First-principles data

Experiment gives Ge2SSe (alloy, Pnma) a band gap of 1.28 eV (optical absorption). We ran DFT (LDA) on Ge2SSe (P21/m) and found that its calculated bandgap is 0.85 eV.